Relaxed structures from a DFT study of Rh on Al's site in AlF3 (R-3c)

They can include metastable forms and reference structures, such as a clean host or a free molecule. Learned potentials proposed many of the starting structures, and made any amorphous part.

A periodic cell (Al15F48Rh, charge -1, net moment 1 μB), relaxed in DD-RSH-CAM with forces of up to 0.10 eV/Å left:
64
Lattice="-4.884 -8.4593 0 -9.768 0 0 -4.884 -2.8198 -8.323" pbc="T T T"
F -11.099 -8.089 -7.356
F -14.397 -9.887 -7.269
F -16.002 -7.983 -7.274
F -13.544 -7.537 -7.275
F -7.015 -5.605 -7.336
F -11.173 -3.313 -7.342
F -8.671 -7.411 -7.232
F -11.761 -5.763 -7.191
F -8.779 -3.82 -7.223
F -6.466 -3.12 -7.165
F -9.209 -9.78 -7.14
F -13.581 -4.214 -7.081
Al -14.642 -8.464 -6.248
Al -9.747 -8.447 -6.232
Al -12.169 -4.3 -6.2
Al -7.337 -4.236 -6.224
F -5.892 -4.681 -5.269
F -15.742 -9.374 -5.206
F -10.854 -9.445 -5.242
F -13.295 -8.965 -5.218
F -14.873 -7.048 -5.225
F -10.122 -7.035 -5.218
F -8.361 -5.261 -5.196
F -10.754 -4.622 -5.193
F -12.484 -2.802 -5.249
F -8.414 -8.828 -5.082
F -7.672 -2.891 -5.082
F -13.133 -5.249 -4.997
Al -14.643 -5.647 -4.165
Al -9.759 -5.647 -4.166
Al -12.201 -1.418 -4.165
Al -7.317 -1.418 -4.165
F -6.385 -6.046 -3.333
F -11.848 -8.404 -3.249
F -11.104 -2.467 -3.249
F -7.034 -8.492 -3.082
F -8.765 -6.673 -3.138
F -13.627 -6.614 -3.061
F -11.158 -6.033 -3.136
F -9.396 -4.26 -3.113
F -4.645 -4.247 -3.105
F -6.224 -2.33 -3.112
F -3.777 -1.921 -3.124
F -8.665 -1.849 -3.089
Al -12.182 -7.059 -2.107
Al -7.35 -6.994 -2.131
Al -9.772 -2.848 -2.099
Al -4.877 -2.831 -2.083
F -13.053 -8.175 -1.166
F -5.938 -7.082 -1.25
F -10.309 -1.515 -1.192
F -10.74 -7.475 -1.108
F -7.757 -5.532 -1.14
F -10.848 -3.884 -1.099
F -5.975 -3.758 -1.055
F -3.517 -3.312 -1.057
F -5.122 -1.408 -1.062
F -8.346 -7.982 -0.989
F -12.504 -5.69 -0.995
F -8.42 -3.206 -0.975
Al -12.201 -4.238 -0.004
Al -7.317 -4.237 -0.004
Rh -9.759 -0.009 0
Al -4.875 -0.008 -0.004

A periodic cell (Al15F48Rh, charge -2, net moment 2 μB), relaxed in DD-RSH-CAM:
64
Lattice="-4.884 -8.4593 0 -9.768 0 0 -4.884 -2.8198 -8.323" pbc="T T T"
F -11.085 -8.069 -7.358
F -7.003 -5.568 -7.358
F -11.21 -3.285 -7.36
F -14.407 -9.887 -7.257
F -16.008 -7.958 -7.257
F -13.538 -7.537 -7.261
F -8.677 -7.309 -7.204
F -11.759 -5.749 -7.201
F -8.865 -3.862 -7.203
F -9.009 -9.647 -7.066
F -13.615 -4.291 -7.064
F -6.674 -2.981 -7.065
Al -14.65 -8.46 -6.248
Al -9.729 -8.428 -6.218
Al -12.198 -4.277 -6.218
Al -7.37 -4.214 -6.218
F -10.86 -9.469 -5.273
F -5.902 -4.674 -5.274
F -12.533 -2.775 -5.275
F -15.769 -9.35 -5.219
F -13.315 -8.983 -5.223
F -14.86 -7.041 -5.224
F -10.158 -7.024 -5.203
F -8.37 -5.288 -5.203
F -10.768 -4.608 -5.203
F -8.44 -8.758 -4.968
F -13.129 -5.226 -4.965
F -7.728 -2.932 -4.967
Al -14.65 -5.64 -4.162
Al -9.766 -5.64 -4.163
Al -12.208 -1.41 -4.163
Al -7.324 -1.41 -4.163
F -11.804 -8.347 -3.358
F -6.404 -6.053 -3.361
F -11.092 -2.522 -3.358
F -8.763 -6.672 -3.122
F -13.629 -6.606 -3.052
F -11.161 -5.992 -3.123
F -9.373 -4.256 -3.122
F -4.671 -4.238 -3.102
F -6.216 -2.296 -3.102
F -3.763 -1.929 -3.106
F -8.672 -1.81 -3.052
F -6.999 -8.504 -3.05
Al -12.162 -7.065 -2.108
Al -7.333 -7.002 -2.107
Al -9.803 -2.852 -2.107
Al -4.882 -2.82 -2.077
F -12.857 -8.298 -1.26
F -5.916 -6.987 -1.261
F -10.524 -1.633 -1.259
F -10.666 -7.418 -1.123
F -7.774 -5.53 -1.124
F -10.854 -3.971 -1.122
F -5.994 -3.742 -1.065
F -3.524 -3.321 -1.068
F -5.124 -1.393 -1.069
F -8.321 -7.994 -0.965
F -12.528 -5.712 -0.967
F -8.447 -3.21 -0.967
Rh -14.651 -8.458 -0.003
Al -12.208 -4.23 -0.001
Al -7.324 -4.23 -0.001
Al -4.882 0 -0.001

A periodic cell (Al15F48Rh, charge -4), relaxed in DD-RSH-CAM with forces of up to 0.12 eV/Å left:
64
Lattice="-4.884 -8.4593 0 -9.768 0 0 -4.884 -2.8198 -8.323" pbc="T T T"
Al -14.771 -11.262 -8.281
Al -12.193 -7.047 -8.276
Rh -9.609 -11.151 -8.015
F -11.101 -8.053 -7.51
F -11.317 -3.41 -7.515
F -13.499 -7.67 -7.283
F -15.838 -7.644 -7.271
F -8.611 -7.635 -7.327
F -7.205 -5.542 -7.336
F -14.514 -9.886 -7.2
F -16.996 -9.586 -7.196
F -12.019 -5.625 -7.238
F -8.841 -3.747 -7.206
F -14.31 -5.187 -7.122
F -6.448 -3.128 -7.049
Al -8.847 -9.365 -6.819
Al -13.009 -4.132 -6.678
Al -14.657 -8.424 -6.228
Al -7.421 -4.198 -6.181
F -12.493 -2.792 -5.276
F -10.888 -9.651 -5.188
F -8.454 -8.984 -5.151
F -13.326 -8.947 -5.194
F -14.815 -7.001 -5.193
F -8.343 -5.282 -5.172
F -15.734 -9.245 -5.091
F -10.2 -6.976 -5.087
F -6.021 -4.629 -5.134
F -10.685 -4.486 -5.12
F -13.307 -4.982 -5.026
F -7.818 -2.897 -5.041
Al -12.194 -9.863 -4.186
Al -9.844 -5.61 -4.219
Al -4.915 -5.6 -4.157
Al -12.214 -1.471 -4.182
F -6.368 -6.138 -3.303
F -11.103 -2.438 -3.25
F -11.892 -8.388 -3.205
F -3.801 -2.012 -3.15
F -7.223 -8.532 -3.082
F -13.613 -6.558 -3.1
F -8.794 -6.609 -3.081
F -11.197 -5.947 -3.067
F -9.383 -4.231 -3.061
F -6.289 -2.346 -3.051
F -8.66 -1.802 -3.085
F -4.738 -4.277 -2.996
Al -12.189 -7.009 -2.112
Al -7.412 -7.018 -2.096
Al -9.76 -2.805 -2.093
Al -4.919 -2.8 -2.064
F -6.017 -7.335 -1.266
F -7.688 -5.516 -1.187
F -10.244 -1.468 -1.22
F -13.092 -8.029 -1.109
F -10.762 -7.429 -1.124
F -12.496 -5.584 -1.073
F -10.906 -3.793 -1.13
F -5.086 -1.33 -1.126
F -6.004 -3.624 -1.004
F -8.422 -3.252 -1.012
F -3.568 -3.279 -1.029
F -8.435 -7.916 -0.907
Al -2.43 -4.184 -0.006

A periodic cell (Al15F48Rh, charge +4, net moment 4 μB), relaxed in DD-RSH-CAM with forces of up to 0.12 eV/Å left:
64
Lattice="-4.884 -8.4593 0 -9.768 0 0 -4.884 -2.8198 -8.323" pbc="T T T"
F -7.026 -5.605 -7.353
F -11.232 -3.351 -7.385
F -9.165 -9.98 -7.302
F -16.088 -8.127 -7.314
F -11.047 -8.09 -7.343
F -13.575 -7.64 -7.321
F -8.635 -7.506 -7.261
F -13.841 -3.996 -7.306
F -6.321 -2.957 -7.318
F -14.457 -9.904 -7.193
F -11.98 -5.693 -7.165
F -8.695 -3.795 -7.245
Al -14.443 -8.535 -6.079
Al -9.799 -8.31 -6.12
Al -12.035 -4.279 -6.115
Al -7.454 -4.348 -6.122
F -14.841 -7.029 -5.275
F -5.933 -4.689 -5.313
F -12.463 -2.763 -5.328
F -10.778 -9.476 -5.244
F -15.715 -9.311 -5.152
F -8.393 -8.822 -5.2
F -10.268 -6.965 -5.2
F -8.352 -5.433 -5.177
F -10.635 -4.529 -5.187
F -7.634 -2.881 -5.171
F -13.132 -8.912 -5.116
F -13.212 -5.108 -5.108
Al -9.762 -5.644 -4.165
Al -4.884 -5.636 -4.16
Al -2.445 -1.41 -4.155
Al -7.262 -1.444 -4.112
F -6.324 -6.183 -3.224
F -11.18 -5.854 -3.162
F -11.088 -2.429 -3.156
F -3.835 -1.917 -3.229
F -11.834 -8.418 -3.103
F -8.895 -6.762 -3.141
F -13.594 -6.645 -3.06
F -9.257 -4.326 -3.129
F -4.685 -4.28 -3.072
F -6.293 -2.41 -3.117
F -7.05 -8.514 -2.992
F -8.69 -1.832 -3.038
Al -7.499 -7.003 -2.205
Al -12.082 -6.929 -2.211
Al -9.721 -2.985 -2.201
Al -4.941 -2.781 -2.129
F -7.569 -5.599 -1.143
F -10.876 -3.801 -1.071
F -3.564 -3.146 -1.126
F -5.141 -1.306 -1.136
F -13.214 -8.324 -1.007
F -10.86 -7.406 -1.03
F -5.697 -7.286 -1.018
F -12.559 -5.654 -1.022
F -5.987 -3.664 -0.977
F -10.368 -1.303 -1.021
F -8.314 -7.915 -0.928
F -8.508 -3.212 -0.945
Al -2.603 -4.094 -0.162
Al -9.776 -8.458 -0.005
Al -7.322 -4.231 -0.001
Rh -9.767 -0.002 -0.002

A periodic cell (Al15F48Rh, charge +4, net moment 4 μB), relaxed in HSE06 with forces of up to 0.34 eV/Å left:
64
Lattice="-4.884 -8.4593 0 -9.768 0 0 -4.884 -2.8198 -8.323" pbc="T T T"
Al -9.787 -2.837 -8.263
F -11.197 -8.137 -7.35
F -6.908 -5.521 -7.364
F -9.176 -9.879 -7.285
F -14.288 -9.811 -7.295
F -15.853 -7.921 -7.295
F -8.684 -7.381 -7.303
F -13.778 -7.174 -7.261
F -13.769 -4.064 -7.266
F -11.299 -3.245 -7.297
F -6.348 -2.997 -7.272
F -11.968 -5.772 -7.22
F -8.759 -3.81 -7.149
Al -9.767 -8.344 -6.241
Al -14.636 -8.527 -6.11
Al -12.199 -4.274 -6.14
Al -7.4 -4.328 -6.118
F -10.725 -9.513 -5.283
F -13.129 -8.796 -5.298
F -8.306 -8.789 -5.251
F -15.642 -9.617 -5.217
F -10.275 -7.014 -5.233
F -8.329 -5.454 -5.19
F -5.891 -4.654 -5.229
F -10.734 -4.543 -5.232
F -12.738 -2.841 -5.201
F -15.019 -7.15 -5.062
F -13.219 -5.321 -5.132
F -7.629 -2.86 -5.115
Al -17.07 -9.905 -4.278
Al -12.154 -9.803 -4.214
Al -9.782 -5.65 -4.188
Al -4.901 -5.66 -4.097
F -11.803 -8.373 -3.186
F -9.247 -4.256 -3.202
F -11.216 -2.496 -3.18
F -6.076 -2.293 -3.15
F -7.079 -8.586 -3.052
F -8.892 -6.787 -3.119
F -6.389 -6.057 -3.107
F -11.207 -5.833 -3.142
F -4.501 -4.178 -3.131
F -8.689 -1.742 -3.132
F -4.01 -1.54 -3.106
F -13.656 -6.651 -2.967
Al -12.095 -6.94 -2.153
Al -9.723 -2.9 -2.217
Al -7.497 -7.042 -2.111
Al -4.857 -2.887 -1.957
F -13.196 -8.294 -1.065
F -10.795 -7.488 -1.065
F -5.841 -7.256 -1.071
F -5.876 -3.965 -1.066
F -10.723 -3.86 -1.097
F -3.357 -3.157 -1.134
F -8.314 -3.144 -1.089
F -10.339 -1.39 -1.134
F -8.312 -8.122 -0.958
F -7.854 -5.655 -1.026
F -12.518 -5.693 -0.933
F -5.24 -1.505 -0.915
Al -7.296 -4.261 -0.119
Al -12.152 -4.161 -0.045
Rh -0.016 -0.008 -0.016

A periodic cell (Al15F48Rh, charge -4), relaxed in HSE06:
64
Lattice="-4.884 -8.4593 0 -9.768 0 0 -4.884 -2.8198 -8.323" pbc="T T T"
Al -12.147 -7.086 -8.255
Al -9.9 -2.82 -8.28
Rh -9.619 -11.141 -7.983
F -11.349 -3.369 -7.467
F -11.113 -8.185 -7.441
F -15.862 -7.696 -7.261
F -13.509 -7.626 -7.272
F -8.684 -7.518 -7.335
F -7.104 -5.52 -7.345
F -14.436 -9.914 -7.187
F -17.125 -9.571 -7.199
F -11.929 -5.643 -7.238
F -14.305 -5.237 -7.154
F -8.884 -3.853 -7.232
F -6.53 -3.03 -7.088
Al -9.007 -9.275 -6.799
Al -13.025 -4.13 -6.704
Al -14.647 -8.435 -6.214
Al -7.418 -4.188 -6.192
F -10.806 -9.717 -5.172
F -13.242 -8.848 -5.186
F -14.949 -7.02 -5.167
F -8.292 -5.351 -5.183
F -12.629 -2.808 -5.242
F -15.674 -9.376 -5.103
F -8.438 -8.864 -5.134
F -10.296 -6.959 -5.146
F -13.231 -5.098 -5.055
F -5.962 -4.521 -5.139
F -10.632 -4.398 -5.146
F -7.904 -2.874 -5.066
Al -9.854 -5.604 -4.252
Al -12.171 -9.87 -4.181
Al -4.899 -5.596 -4.163
Al -12.233 -1.466 -4.187
F -6.408 -6.003 -3.282
F -11.765 -8.412 -3.176
F -11.175 -2.519 -3.223
F -7.087 -8.508 -3.102
F -13.65 -6.664 -3.112
F -8.833 -6.687 -3.102
F -11.238 -5.889 -3.08
F -9.3 -4.236 -3.073
F -3.886 -1.857 -3.14
F -8.711 -1.714 -3.1
F -4.573 -4.263 -3.017
F -6.36 -2.488 -3.046
Al -12.191 -7.012 -2.101
Al -7.405 -7.018 -2.099
Al -9.744 -2.807 -2.086
Al -4.913 -2.806 -2.066
F -5.965 -7.236 -1.264
F -10.317 -1.481 -1.201
F -13.044 -8.109 -1.093
F -10.723 -7.326 -1.088
F -12.605 -5.563 -1.096
F -7.782 -5.541 -1.147
F -10.822 -3.896 -1.118
F -3.477 -3.141 -1.055
F -5.254 -1.343 -1.129
F -5.883 -3.787 -0.983
F -8.317 -3.19 -1.043
F -8.4 -8.025 -0.934
Al -2.426 -4.173 -0.014

A periodic cell (Al15F48Rh, charge -3, net moment 1 μB), relaxed in HSE06 with forces of up to 0.20 eV/Å left:
64
Lattice="-4.884 -8.4593 0 -9.768 0 0 -4.884 -2.8198 -8.323" pbc="T T T"
Al -17.065 -7.016 -8.318
Al -9.828 -2.845 -8.282
Rh -14.333 -2.928 -8.046
F -11.283 -3.198 -7.404
F -11.088 -8.07 -7.321
F -13.518 -7.677 -7.34
F -11.847 -5.641 -7.299
F -6.956 -5.564 -7.341
F -14.314 -9.946 -7.192
F -8.911 -9.544 -7.157
F -16.054 -8.048 -7.248
F -8.723 -7.186 -7.233
F -8.853 -3.938 -7.237
F -14.256 -5.448 -7.114
F -6.566 -2.996 -7.108
Al -13.008 -4.274 -6.725
Al -14.638 -8.475 -6.24
Al -9.687 -8.378 -6.214
Al -7.355 -4.202 -6.231
F -10.763 -9.539 -5.276
F -12.719 -2.707 -5.259
F -15.68 -9.452 -5.186
F -13.217 -8.846 -5.204
F -14.945 -7.056 -5.206
F -10.201 -7.019 -5.182
F -8.242 -5.357 -5.179
F -10.605 -4.509 -5.16
F -5.907 -4.537 -5.158
F -13.155 -5.115 -5.059
F -7.817 -2.866 -5.052
F -8.345 -8.632 -5.01
Al -12.174 -9.855 -4.173
Al -14.618 -5.617 -4.187
Al -9.738 -5.569 -4.183
Al -12.22 -1.443 -4.193
F -11.638 -8.371 -3.316
F -6.326 -6.031 -3.257
F -11.164 -2.561 -3.247
F -6.918 -8.537 -3.063
F -13.571 -6.65 -3.137
F -8.742 -6.698 -3.111
F -11.148 -5.912 -3.095
F -9.243 -4.224 -3.073
F -4.527 -4.241 -3.064
F -6.276 -2.431 -3.12
F -3.855 -1.78 -3.105
F -8.704 -1.708 -3.096
Al -7.284 -7.07 -2.068
Al -12.117 -7.031 -2.114
Al -9.769 -2.814 -2.09
Al -4.865 -2.809 -2.077
F -12.871 -8.288 -1.292
F -10.376 -1.553 -1.153
F -10.642 -7.308 -1.085
F -5.879 -7.195 -1.145
F -7.718 -5.568 -1.135
F -10.773 -3.985 -1.085
F -8.302 -3.176 -1.078
F -3.425 -3.179 -1.085
F -5.259 -1.391 -1.088
F -8.338 -8.082 -0.969
F -12.598 -5.65 -1.001
F -5.873 -3.833 -1.03
Al -7.307 -4.228 -0.011

A periodic cell (Al15F48Rh, charge -3, net moment 1 μB), relaxed in DD-RSH-CAM with forces of up to 0.17 eV/Å left:
64
Lattice="-4.884 -8.4593 0 -9.768 0 0 -4.884 -2.8198 -8.323" pbc="T T T"
Al -17.062 -7.009 -8.316
Al -9.821 -2.836 -8.29
Rh -14.329 -2.934 -8.057
F -11.244 -3.299 -7.467
F -7.031 -5.543 -7.36
F -11.037 -7.967 -7.323
F -15.984 -7.928 -7.25
F -13.468 -7.729 -7.329
F -11.911 -5.664 -7.295
F -14.451 -9.917 -7.21
F -8.649 -7.251 -7.193
F -8.813 -3.826 -7.21
F -9.018 -9.542 -7.137
F -14.261 -5.473 -7.103
F -6.506 -3.064 -7.056
Al -13.013 -4.331 -6.723
Al -14.632 -8.459 -6.243
Al -9.693 -8.362 -6.196
Al -7.361 -4.209 -6.216
F -10.825 -9.454 -5.287
F -12.607 -2.68 -5.292
F -15.739 -9.317 -5.184
F -13.277 -8.953 -5.215
F -14.811 -7.051 -5.197
F -10.126 -7.021 -5.157
F -8.297 -5.296 -5.186
F -5.965 -4.654 -5.16
F -13.23 -5.026 -5.055
F -10.669 -4.601 -5.134
F -8.409 -8.714 -4.993
F -7.714 -2.88 -5.025
Al -12.174 -9.851 -4.175
Al -14.626 -5.618 -4.175
Al -9.736 -5.577 -4.171
Al -12.212 -1.44 -4.2
F -11.748 -8.348 -3.344
F -6.277 -6.139 -3.26
F -11.087 -2.478 -3.287
F -8.693 -6.628 -3.11
F -13.516 -6.535 -3.128
F -11.089 -5.972 -3.074
F -9.31 -4.226 -3.086
F -4.662 -4.245 -3.058
F -6.208 -2.313 -3.118
F -3.777 -1.913 -3.113
F -8.635 -1.788 -3.083
F -7.032 -8.546 -3.047
Al -7.289 -7.074 -2.069
Al -12.112 -7.02 -2.121
Al -9.765 -2.824 -2.112
Al -4.861 -2.808 -2.078
F -12.942 -8.207 -1.33
F -5.919 -7.295 -1.159
F -10.296 -1.558 -1.192
F -10.683 -7.405 -1.115
F -7.607 -5.564 -1.137
F -10.837 -3.905 -1.113
F -8.373 -3.27 -1.065
F -3.492 -3.289 -1.073
F -5.107 -1.383 -1.095
F -12.499 -5.666 -0.968
F -5.939 -3.719 -1.032
F -8.37 -7.977 -0.942
Al -7.31 -4.229 -0.015
